With VASP (RPBE), we obtain for Rh3Cu/Rh(111), 170 °C a d-band centroid of -1.62 eV, a min. ΔEex with the 2nd layer of -0.03 eV, a ν_C–O (on-top CO) of 2029 cm^-1, a T_des of 500 K and a θ_CO of 0.50 ML.
Calculations on Ca4Sb2BrCl (space group I-4m2) with DFT (r2SCAN) yield a density of 3.51 g/cm^3.
With hybrid DFT (HSE06), we obtain for Br1 O1 Y1 (space group P4/nmm) a theoretical energy gap of 5.6 eV.
With DFT (r2SCAN), we obtain for Ba1 Be1 O4 Si1 (space group P63) a total magnetic moment per atom of 0.0 μB per atom.
Calculations on Gd1 Ru1 Si1 (space group P4/nmm) with DFT (r2SCAN) yield a density of 8.08 g/cm^3, a signed distance to the hull of all other phases (positive above) of -43 meV/atom, an atomization energy per atom of 5.85 eV atom⁻¹ and a DOS at the Fermi level of 0.50 per eV per atom.
Calculations on Ni1 P1 Ru1 (space group P-62m) with DFT (r2SCAN) (remark: the magnetic order is undecided) yield a total magnetic moment per atom of 0.0 μB per atom.
With our DFT code (r2SCAN), we obtain for a sample of SnSe grown at 300 °C (anion share 1) with 10^18.52 Na and 10^18.4 Pb dopant atoms per cubic centimeter a log10 of the free hole concentration p in cm⁻³ of 19.38, an acceptor ionisation energy of 0.00104 eV, a common logarithm of the solubility per cubic centimeter of 19.93 and a solute supersaturation Δμ of -0.249 eV.
Calculations on Al3 C3 Mo4 Tb2 (space group C2/m) with a learned potential, on slabs that it relaxed and DFT didn't yield a ⟨γ⟩_Wulff (MLIP-relaxed slabs, not DFT-relaxed) of 2.28 J m-2, an area fraction of the dominant facet family in the Wulff shape (MLIP-relaxed slabs, no DFT relaxation) of 31 %, a flatness of the Wulff polyhedron based on surface slabs relaxed only with a machine-learned force field of 1.06, an elongation of the Wulff construction from slabs optimized with a machine learning interatomic potential but not with DFT of 1.01 and an ECS sphericity from MLFF-relaxed slabs without DFT relaxation of 0.94.
Calculations on the (210) facet of Mg1 Si2 Yb2 (space group P4/mbm) with r2SCAN+rVV10 yield a surface energy σ of 1.5 J m-2.
With r2SCAN+rVV10, we obtain for Ca1 Ga1 H1 Si1 (space group P3m1) an E_form of -0.5 eV atom⁻¹.
With DFT (r2SCAN), we obtain for the (110) surface of Heusler Cu2ZrAl (space group Fm-3m) a work function Φ of 4.4 eV.
Calculations on Bi1 Gd5 Pd2 (space group I4/mcm) with DFT (r2SCAN) yield a maximum atomic magnetic moment μ_max of 7.39 μB, a Js of 2.13 T, an abs(P(EF)) of 40 % and an energy of the lowest non-ferromagnetic order relative to the ferromagnetic state of 22 meV per magnetic atom.
With our DFT code (PBEsol), we obtain for Si: silicon with 3 Si added, in charge state +2, structure d22a92 an E_rel (start = 0) of -0.53 eV.
Calculations on Tl2C2O5 (space group C2/c) with a fit to the RPA's screening (on r2SCAN's bands) yield a reciprocal screening length of 1.29 Å⁻¹.
Calculations on F6 Rb2 Th1 (space group P-62m) with DFT (r2SCAN) yield a volume of 17 Å³/atom. As measured, F6 Rb2 Th1 (P-62m) has a volume of 17.29 Å³/atom (diffraction).
Calculations on F3 In1 Sn1 (space group P4/nmm) with optB86b-vdW yield a total magnetic moment per atom of 0.0 μB per atom.
With r2SCAN+U, we obtain for BaSrNi2O6 (space group P-6m2) a theoretical minimum direct energy gap of 1.98 eV.
With DFT (r2SCAN), we obtain for Ga2 Ni4 Sr1 (space group P42/mnm) a volume of 15 Å³/atom.
With DFT (r2SCAN), we obtain for Ge1 Ni1 Yb1 (space group Pnma) a density of 9.81 g/cm^3, a signed distance to the hull of all other phases (positive above) of -29 meV/atom, an atomization energy per atom of 4.22 eV atom⁻¹ and a DOS at the Fermi level of 1.08 per eV per atom.
Calculations on the (112) surface of LaIn2 (space group Imma) with r2SCAN+rVV10 yield a work function Φ of 3.7 eV.
With hybrid DFT (HSE06), we obtain for Au1 I4 K1 O12 (space group P-1) a theoretical energy gap of 3.1 eV.
With VASP (PBEsol, Makov-Payne), we obtain for lone Zr in HfO2, 4 nm on 1.4 nm of SiO2 a binding energy Eb of 0.000 eV, a log₁₀(ΔVth/mV) of -0.201, a log10(J_gate in A/cm2) of -4.50 and a log10 of the RTN magnitude in µV of 2.50.
Calculations on CaYSi4N7 (space group P63) with DD-r2SCANH with spin-orbit coupling yield a theoretical energy gap of 5.2 eV.
Calculations on Au3 Hf1 (space group P63/mmc) with DFT (r2SCAN) yield a density of 17.56 g/cm^3, an atomization energy per atom of 4.57 eV atom⁻¹ and a DOS at the Fermi level of 0.538 per eV per atom.
Calculations on the (110) facet of CsCl-type VTc with DFT (PBE) yield a work function Φ of 4.7 eV.
With DFT (r2SCAN), we obtain for HfO2: polar orthorhombic HfO2 with 1 H added, in charge state +1, structure 88b0ec an E_rel (start = 0) of -0.72 eV.
Calculations on Al1 B4 Ti1 (space group P6/mmm) with DFT (r2SCAN) yield a volume of 8 Å³/atom.
Calculations on the (10-10) facet of Re4 Y1 Zr1 (space group P-3m1) with DFT (PBE) yield a work function Φ of 3.5 eV.
Calculations on tetragonal GeS2 (space group I-42d) with hybrid DFT (HSE06) yield a theoretical energy gap of 3.6 eV. In experiments on GeS2 (phase not stated), the band gap is 3.4 eV.
With r2SCAN+rVV10 with independent particles and HSE06's gap, at 589 nm, we obtain for Os1 P4 Si4 (space group P1) (gap: HSE06, wavelength: 589, thickness: 500) an index of refraction at λ = 589 nm (if hν is below the direct bandgap) of 3.87 and an optical birefringence at λ = 589 nm (provided ħω is below the direct bandgap) of 0.129.
Calculations on the 4H polytype of SiC containing 10^20.3 Al dopant atoms/cm³ after growth at 2100 °C in a 10^−1 bar hydrogen ambient with anion share 0.9 with VASP (PBEsol with hybrid band edges) (remark: hydrogen from H2 or its compound with the anion, whichever gives it the lower chemical potential) yield a log10 of the free hole concentration p in cm⁻³ of 17.87, an acceptor ionisation energy of 0.354 eV, a common logarithm of the solubility per cubic centimeter of 20.22 and a solute supersaturation Δμ of 0.0602 eV.
Calculations on scheelite-type SmVO4 with hybrid DFT (HSE06) (remark: 4f levels left out) yield a theoretical minimum direct energy gap of 4.55 eV.